Computed values

Calculations on a two-dimensional crystal of BiSbSeTe$_2$ with r²SCAN (remark: doubtful) yield an electron affinity of 4.41 eV.
With rSCAN, we obtain for W$_2$Ti (I4/mmm, tetragonal) a volume of 15.8 Å³/atom.
With PBEsol, we obtain for LiCu3 (I4/mmm) a formation energy of -0.01 eV/atom.
With PET-OMat-S (machine-learned potential), we obtain for GeBi$_2$Te$_4$ (I-4m2, tetragonal) a volume of 34.2 Å³/atom. As measured, GeBi2Te4 (R-3m) has a volume of 29.61 Å³/atom (diffraction).
With LDA, we obtain for hafnium germanate (P-4m2, tetragonal) a theoretical band gap of 0.80 eV.
Calculations on BaPbTi$_2$O$_6$ (Amm2, orthorhombic) (under uniaxial strain of +1.6% in the [001] direction) with PBEsol yield a longest distance from Ba to its first shell of neighbours of 2.990 Å and a mean transverse strain of -0.213 %.
Calculations on WMo3S7Te (P3m1) (-1% biaxial strain in the (0001) plane) with MACE-MPA-0+D3(BJ) (machine-learned potential) yield an energy relative to the unstrained cell of 3.608 meV/atom and a mean in-plane stress, positive in tension of -3.227 GPa.
With PBE, we obtain for a two-dimensional crystal of ScInSe$_2$Te (in the unit cell of ScAsSe$_2$Te) (remark: doubtful: the gap is so narrow that the bands may be crossed or inverted) a theoretical band gap of 0.04 eV.